Computed values

At the DFT-PBE level, Ta3NbCo8 intermetallic (R3m, No. 160) shows a net spin moment of 0.19 μB per atom. According to DFT-PBE, the tin lead silicide Sn2PbSi5 (Cm, No. 8) has a volume of 26.3 Å^3/atom. According to PBE+U, mullite-type Bi2Fe2Al2O9 has an a of 7.969 angstrom, a unit-cell parameter b of 8.462 angstrom and a length of lattice vector c of 5.971 angstrom. At the DFT-PBE level, cerium hexaboride (Pm-3m, No. 221) (+1% [111] uniaxial strain, lateral dimensions fixed) shows a ⟨dNN⟩ of 1.840 angstrom, a smallest first-neighbour distance of cerium of 3.025 angstrom and a longest Ce–neighbour distance in the first coordination sphere of 3.056 angstrom. At the PET-OMAD-S+D3(BJ) (machine-learned potential) level, Cs2Zn3N2Se (P6/mmm, No. 191) (pressurized to 3 GPa) shows a volume of 25.0 Å^3/atom. At the DFT-PBE level, TiMoC2 (R-3m) shows a formation energy from the elements of -0.50 eV/atom. At the WC level, Pb3SSe2 (P-3m1, No. 164) (remark: doubtful: it includes the strain energy of another functional's geometry) shows a formation energy from the elements of -0.54 eV/atom. According to optB88-vdW, TiSiC2 (P63mc, No. 186) (using the TaSiC2 cell parameters) has a calculated electronic band gap of 1.03 eV. At the WC level, Li4Mg2SiSn (Cmm2) (+2% uniaxial strain along [001]) shows a calculated electronic band gap of 0.00 eV. According to BLYP, a sheet of lead(II) bromide (under an in-plane biaxial strain of +4.8%) has an energy difference ΔE with respect to the unstrained lattice of 17.56 meV/atom and an average in-plane stress (tensile positive) of 0.826 N/m. At the DFT-PBE level, Cd4Mn2Se3Te3 (Pm) (-2.4% biaxial strain in the (001) plane) shows a longest Te–neighbour distance in the first coordination sphere of 2.829 angstrom and a strain along the (001) plane normal of 2.101 %. According to PET-OMat-S (machine-learned potential), WTaAl10 intermetallic (P312, No. 149) has a volume of 15.8 Å^3/atom. According to r2SCAN+rVV10, Ti5Te4 (I4/m) (at 8 GPa) has an electronic density of states near the Fermi level (within about 0.2 eV) of 0.627 states/eV per atom. At the WC level, L12 trinickel silicide shows a ⟨vF⟩ of 1.648 10⁵ m/s. At the DFT (LDA) level, sodium ferrite (R-3m, No. 166) (AFM stacking of FM (11-20) layers) shows a calculated electronic band gap of 0.00 eV. At the SevenNet-0 (machine-learned potential) level, the gold bismuth telluride AuBiTe2 (P3m1, No. 156) shows a volume of 37.6 Å^3/atom. In experiments on NaSn2As2 (R-3m), a = 4, c = 27.562 Å (rhombohedral layered Zintl phase, hexagonal setting, powder XRD). At the DFT-r2SCAN level, the sodium tin arsenide NaSn2As2 (R-3m, No. 166) shows an a of 4.028 angstrom, a length of lattice vector c of 27.65 angstrom, a ρ_calc of 5.261 g cm⁻³ and a ⟨dNN⟩ of 2.769 angstrom. According to DFT-PBE, strontium yttrium tantalate (Amm2, No. 38) (remark: doubtful: it includes the strain energy of another functional's geometry) has a formation energy from the elements of -3.08 eV/atom. According to DFT-r2SCAN, GaAl4P4As (R3m, No. 160) (pressurized to 6 GPa) has a mh* (harmonic average over directions) of 0.358 m₀. At the DFT (LDA) level, hafnium monosilicide (Cmmm, No. 65) (remark: without LO-TO splitting) shows a highest optical phonon frequency at Γ of 324 1/cm. In the lab, GaTe0.5Se0.5 (alloy, monoclinic, C2/m) shows a band gap of 1.8 eV (nanostructure, photoluminescence). According to PBE+D3, Ga2TeSe (P-3m1, No. 164) (under biaxial strain of +1% in the (0001) plane) has a calculated minimum vertical band gap of 0.215 eV. According to DFT-PBE, the hafnium ruthenium nitride Hf2RuN3 (I4/mmm, No. 139) has a ρ_calc of 12.28 g cm⁻³, a ⟨dNN⟩ of 2.156 angstrom, an a of 3.179 angstrom, a length of lattice vector c of 13.39 angstrom and an average distance from the Ru site to its 6 nearest neighbors of 2.249 angstrom. At the DFT-PBEsol level, Cd3Pb3S5Se (P3m1) shows a formation energy from the elements of -0.45 eV/atom. At the RPBE level, the hafnium niobium vanadium oxide HfNbV2O8 (P2, No. 3) shows an electronic density of states near the Fermi level (within about 0.4 eV) of 0.440 states/eV per atom, a spin polarization near the Fermi level of 99.61 % and a largest on-site spin moment of 1.560 μ_B. According to SevenNet-0 (machine-learned potential), the lanthanum yttrium indium oxide LaYIn2O6 (P4/mmm, No. 123) (remark: without LO-TO splitting) has a highest optical phonon frequency at Γ of 734 1/cm. At the PET-OMat-S (machine-learned potential) level, FeZnB8 (C2/m) shows a bulk modulus of 183 GPa. At the DFT-r2SCAN level, the molybdenum vanadium oxide MoV3O8 (Cm, No. 8) (pressurized to 9 GPa) shows a longest Mo–neighbour distance in the first coordination sphere of 2.147 angstrom and a (V − V0)/V0 of -4.283 %. In the lab, SrTiO3 (perovskite, Pm-3m) shows a bulk modulus of 174 GPa (isotropic aggregate). At the MACE-MPA-0 (machine-learned potential) level, STO (Pm-3m, No. 221) (using the SrHfO3 cell parameters) shows a bulk modulus of 88 GPa. At the DFT-PBEsol level, a sheet of Nb2S3Se (using the Mo2S3Se cell parameters) (remark: doubtful) shows a workfunction of 5.85 eV. Experimentally, CuCrO2 (R-3m) at ambient pressure has a volume of 10.91 Å³/atom (diffraction). According to DFT-PBE, delafossite cuprous chromite (pressurized to 6 GPa) has a volume of 10.8 Å^3/atom. At the DFT-PBEsol level, the hafnium lead germanide HfPbGe2 (P-4m2, No. 115) (remark: doubtful) shows an electronic density of states near the Fermi level (within about 0.2 eV) of 0.264 states/eV per atom. According to PBE+D3(BJ), the tungsten molybdenum oxide WMoO4 (Cm, No. 8) (pressurized to 4.5 GPa) has a calculated electronic band gap of 0.80 eV.